DFT results

Calculations on Cd3SnO (cadmium tin oxide) (Pm-3m) with PBEsol (remark: doubtful) yield a cell volume per atom of 20 Å³/atom.

With MS0, we obtain for PbMgSnS3 (P3m1) a cell volume per atom of 23 Å³/atom.

With PET-OMat-S (machine-learned potential), we obtain for Ge3Si2C (Cm) ((001) in-plane biaxial strain of -2%) a cell volume per atom of 17 Å³/atom.

Calculations on C6H12AgN2O8 (P-1) (at a pressure of 2 GPa) with HSE06+D3(BJ) yield a cell volume per atom of 8 Å³/atom.

Calculations on SrSnZr2O6 (strontium tin zirconium oxide) (R3) (at a pressure of 16 GPa) with HSE06 yield a cell volume per atom of 13 Å³/atom.

With HSE06+D3, we obtain for AgInP2SeS5 (P1) a cell volume per atom of 23 Å³/atom.

Calculations on In3Al2N4As (Imm2) ((001) in-plane biaxial strain of +0.8%) with PET-MAD-S 1.6 (machine-learned potential) yield a cell volume per atom of 15 Å³/atom.

With MACE-MPA-0 (machine-learned potential), we obtain for ordered CsCaP0.5As0.5 (P2_1/m) a cell volume per atom of 35 Å³/atom.

With optB86b-vdW, we obtain for indium(III) nitride (InN) (F-43m) (at a pressure of 5 GPa) a cell volume per atom of 15 Å³/atom. As measured, InN (P63mc) at ambient pressure has a volume of 15.39 Å³/atom (diffraction).

Calculations on NbVS4 (C2/m) with HSE06+D3(BJ) yield a cell volume per atom of 17 Å³/atom.

With PBEsol, we obtain for V3BC3 (Imm2) a cell volume per atom of 8 Å³/atom.

Calculations on WVS4 (tungsten vanadium sulfide) (Cmm2) with optB88-vdW yield a cell volume per atom of 18 Å³/atom.

With r2SCAN+D3(BJ), we obtain for intermetallic CuSnBi (R-3m) a cell volume per atom of 24 Å³/atom.

Calculations on ordered Ba2.5Sr0.5LaCd4 (I4/mmm) with HSE12 yield a cell volume per atom of 36 Å³/atom.

Calculations on intermetallic Sc5Ag4In (P4/mmm) ((001) in-plane biaxial strain of +2.25%) with SevenNet-l3i5 (machine-learned potential) yield a cell volume per atom of 21 Å³/atom.

With rVV10, we obtain for α-CF4 (C2/c) (at 3 GPa) a cell volume per atom of 11 Å³/atom. In experiments on CF4 (C2/c) at ambient pressure, the volume is 13.28 Å³/atom (diffraction).